DFT results

Q: What does DFT-LDA give for ordered CuIn0.5Ga0.5O2 (space group P-3m1, trigonal) (remark: without LO-TO splitting)?
A: The maximum zone-center phonon frequency (no LO-TO splitting) is 755 cm^-1.

In the lab, InCuSe2 (I-42d) at ambient pressure shows a highest zone-centre phonon of 212 cm⁻¹ (unpolarised far-infrared reflectivity).
Q: What does SevenNet-l3i5 (machine-learned potential) give for chalcopyrite InCuSe2 (under 1 GPa) (remark: without LO-TO splitting)?
A: The maximum zone-center phonon frequency (no LO-TO splitting) is 210 cm^-1.

Q: What does MACE-MPA-0 (machine-learned potential) give for MnPt2Ni9 (space group P4/mmm, tetragonal) (remark: without LO-TO splitting)?
A: The maximum zone-center phonon frequency (no LO-TO splitting) is 240 cm^-1.

Task: estimate the MACE-MPA-0 (machine-learned potential) result for NiIrMn6 (space group P4/mmm, tetragonal) (remark: without LO-TO splitting).
Answer: maximum zone-center phonon frequency (no LO-TO splitting) 235 cm^-1

Q: What does CHGNet 0.3.0 (machine-learned potential) give for K3Cl2Br (space group P-3m1, trigonal) (remark: without LO-TO splitting)?
A: The maximum zone-center phonon frequency (no LO-TO splitting) is 108 cm^-1.

Q: What does DFT (PBEsol) give for SnKPBr2 (space group P-6m2, hexagonal) (remark: without LO-TO splitting)?
A: The maximum zone-center phonon frequency (no LO-TO splitting) is 337 cm^-1.

Task: estimate the SevenNet-l3i5 (machine-learned potential) result for TiMnGa2 (space group Cmmm) (remark: without LO-TO splitting).
Answer: maximum zone-center phonon frequency (no LO-TO splitting) 274 cm^-1

Task: estimate the DFT-LDA result for SnCsI2Br (space group P4/mmm, tetragonal) (+0.8% equibiaxial strain in (001)) (remark: without LO-TO splitting).
Answer: maximum zone-center phonon frequency (no LO-TO splitting) 77 cm^-1

Task: estimate the MACE-MPA-0 (machine-learned potential) result for TiTaO4 (space group P-4m2) (remark: without LO-TO splitting).
Answer: maximum zone-center phonon frequency (no LO-TO splitting) 609 cm^-1

Q: What does DFT (PBEsol) give for ordered Sn0.25Si0.75 (space group Fmm2, orthorhombic) (uniaxial strain ∥ [001]: +3%, transverse dimensions constant) (remark: without LO-TO splitting)?
A: The maximum zone-center phonon frequency (no LO-TO splitting) is 456 cm^-1.

Q: What does PET-OMAD-S (machine-learned potential) give for cubic LaAlO3 (space group Pm-3m) (-1% uniaxial strain along [110]) (remark: without LO-TO splitting)?
A: The maximum zone-center phonon frequency (no LO-TO splitting) is 667 cm^-1.

Task: estimate the MACE-MPA-0 (machine-learned potential) result for ordered Sn0.75Si0.25O2 (space group R-3, rhombohedral) (with the lattice vectors of Sn3GeO8) (remark: without LO-TO splitting).
Answer: maximum zone-center phonon frequency (no LO-TO splitting) 664 cm^-1

Task: estimate the PET-OMAD-S (machine-learned potential) result for CrMoO6 (space group P4/mmm) (remark: without LO-TO splitting).
Answer: maximum zone-center phonon frequency (no LO-TO splitting) 818 cm^-1

Q: What does SevenNet-0 (machine-learned potential) give for ordered NbAs0.5P0.5 (space group Imm2, orthorhombic) (remark: without LO-TO splitting)?
A: The maximum zone-center phonon frequency (no LO-TO splitting) is 310 cm^-1.

Task: estimate the SevenNet-l3i5 (machine-learned potential) result for Al3P2As (space group P3m1, trigonal) (remark: without LO-TO splitting).
Answer: maximum zone-center phonon frequency (no LO-TO splitting) 414 cm^-1

In the lab, BiSbSe2Te (R3m) shows a highest zone-centre phonon of 186.6 cm⁻¹ (5 K, polarised Raman scattering).
Task: estimate the MACE-MPA-0+D3(BJ) (machine-learned potential) result for BiSbSe2Te (space group R3m, rhombohedral) (remark: without LO-TO splitting).
Answer: maximum zone-center phonon frequency (no LO-TO splitting) 189 cm^-1

Q: What does DFT-LDA give for MgKSb (space group P4/nmm, tetragonal) (-3% equibiaxial strain in (001)) (remark: doubtful; without LO-TO splitting)?
A: The maximum zone-center phonon frequency (no LO-TO splitting) is 316 cm^-1.

Q: What does MACE-MPA-0+D3(BJ) (machine-learned potential) give for Pb2CO2 (space group I-4m2, tetragonal) (remark: without LO-TO splitting)?
A: The maximum zone-center phonon frequency (no LO-TO splitting) is 512 cm^-1.

As measured, MoSSe (P3m1) has a highest zone-centre phonon of 442 cm⁻¹ (film, 1 layer, 10 K, Raman).
Q: What does MACE-MPA-0+D3(BJ) (machine-learned potential) give for 3R-MoSSe (space group R3m) (-2% biaxial strain in the (0001) plane) (remark: without LO-TO splitting)?
A: The maximum zone-center phonon frequency (no LO-TO splitting) is 441 cm^-1.

Q: What does PET-OMat-S (machine-learned potential) give for GaNiLa2Sb4 (space group P-4m2, tetragonal) (remark: without LO-TO splitting)?
A: The maximum zone-center phonon frequency (no LO-TO splitting) is 172 cm^-1.

Task: estimate the DFT (PBE) result for AlB2-type ZrB2 (remark: without LO-TO splitting).
Answer: maximum zone-center phonon frequency (no LO-TO splitting) 763 cm^-1

Task: estimate the MACE-MPA-0 (machine-learned potential) result for CrK2O4 (space group Cmcm, orthorhombic) (remark: without LO-TO splitting).
Answer: maximum zone-center phonon frequency (no LO-TO splitting) 913 cm^-1

Q: What does DFT-LDA give for trigonal Mg3Sb2 (remark: without LO-TO splitting)?
A: The maximum zone-center phonon frequency (no LO-TO splitting) is 250 cm^-1.

Q: What does PET-MAD-S 1.6 (machine-learned potential) give for CdPbSSe (space group Pmm2) (remark: without LO-TO splitting)?
A: The maximum zone-center phonon frequency (no LO-TO splitting) is 229 cm^-1.

Task: estimate the PET-MAD-S 1.6 (machine-learned potential) result for In3Y2BN6 (space group Cm, monoclinic) (remark: without LO-TO splitting).
Answer: maximum zone-center phonon frequency (no LO-TO splitting) 1380 cm^-1

Q: What does PET-OMAD-S (machine-learned potential) give for Ta3Nb2N5 (space group Amm2) (remark: without LO-TO splitting)?
A: The maximum zone-center phonon frequency (no LO-TO splitting) is 562 cm^-1.

Q: What does DFT (PBEsol) give for AlLiS2 (space group P3m1, trigonal) (-3% equibiaxial strain in (0001)) (remark: without LO-TO splitting)?
A: The maximum zone-center phonon frequency (no LO-TO splitting) is 581 cm^-1.

Task: estimate the DFT (PBE) result for NbMo (space group Cmmm) (remark: without LO-TO splitting).
Answer: maximum zone-center phonon frequency (no LO-TO splitting) 240 cm^-1

Experiment gives unstrained MgO (rocksalt, Fm-3m) a highest zone-centre phonon of 396 cm⁻¹ (single crystal, 300 K, infrared spectroscopic ellipsometry).
Q: What does DFT (PBEsol) give for wurtzite MgO (space group P63mc) (+3% shear strain between [11-20] and [1-100]) (remark: without LO-TO splitting)?
A: The maximum zone-center phonon frequency (no LO-TO splitting) is 530 cm^-1.

Q: What does DFT (PBEsol) give for Co2RuSi (space group Fm-3m) (remark: without LO-TO splitting)?
A: The maximum zone-center phonon frequency (no LO-TO splitting) is 271 cm^-1.

Task: estimate the SevenNet-l3i5 (machine-learned potential) result for BiYTeSe (space group R3m, rhombohedral) (remark: without LO-TO splitting).
Answer: maximum zone-center phonon frequency (no LO-TO splitting) 151 cm^-1

Q: What does WC give for Ga3P2As (space group P3m1, trigonal) (remark: without LO-TO splitting)?
A: The maximum zone-center phonon frequency (no LO-TO splitting) is 372 cm^-1.